Calculated properties

r²SCAN gives the point defect Si_Sb in cesium potassium silver antimonide (CsKAgSb) in P2₁/m, no. 11 (sublattice concentration 1/8) a calculated largest spacing between adjacent energy levels near the Fermi level of 0.716 eV and a calculated energy gap between occupied and unoccupied states of 0.716 eV.

r²SCAN gives Cd substituting for Ag in KAgC2 in P4/mmm (1 in 8) a calculated largest spacing between adjacent energy levels near the Fermi level of 2.286 eV and a calculated energy gap between occupied and unoccupied states of 0.000 eV.

r2SCAN0 gives the point defect V_Cl (q = 0) (site 1 of 6) in FrBrCl₃ in P1, no. 1 (calculated in a cell of 30 atoms) a calculated largest spacing between adjacent energy levels near the Fermi level of 3.523 eV, a calculated energy gap between occupied and unoccupied states of 3.523 eV, a net spin magnetic moment per cell of 1 Bohr magnetons and a maximum local spin moment of 0.441 Bohr magnetons.

HSE predicts that the point defect As_Ta in potassium tantalum oxide (KTaO₃) in Pm-3m, no. 221 (x_As = 12.5%) has a calculated largest spacing between adjacent energy levels near the Fermi level of 3.167 eV and a calculated energy gap between occupied and unoccupied states of 3.167 eV. Experiment gives KTaO3 (Pm-3m) a band gap of 3.6 eV (n-type).

HSE gives sodium cobalt nickel oxide (NaCoNi₂O₆) in C2/m, no. 12 a calculated largest spacing between adjacent energy levels near the Fermi level of 2.930 eV and a calculated energy gap between occupied and unoccupied states of 2.930 eV.

HSE predicts that the point defect Ti_Nb (next to 3 S and 3 Se) in Li₂Nb₂Se₃S in P3m1, no. 156 (sublattice concentration 1/8) has a calculated largest spacing between adjacent energy levels near the Fermi level of 0.806 eV and a calculated energy gap between occupied and unoccupied states of 0.000 eV.

HSE gives S substituting for O (2-fold site) in In2Ge2O7 in Fd-3m (1 in 28) a calculated largest spacing between adjacent energy levels near the Fermi level of 2.197 eV and a calculated energy gap between occupied and unoccupied states of 2.197 eV. In experiments on undoped In2Ge2O7 (C2/m), the band gap is 4.43 eV.

r2SCAN+D3(BJ) gives Sb₄O₅Cl₂ in P2₁/c, no. 14 a calculated largest spacing between adjacent energy levels near the Fermi level of 3.009 eV and a calculated energy gap between occupied and unoccupied states of 3.009 eV. Experimentally, it has a band gap of 3.4 eV (powder, UV-vis absorption edge).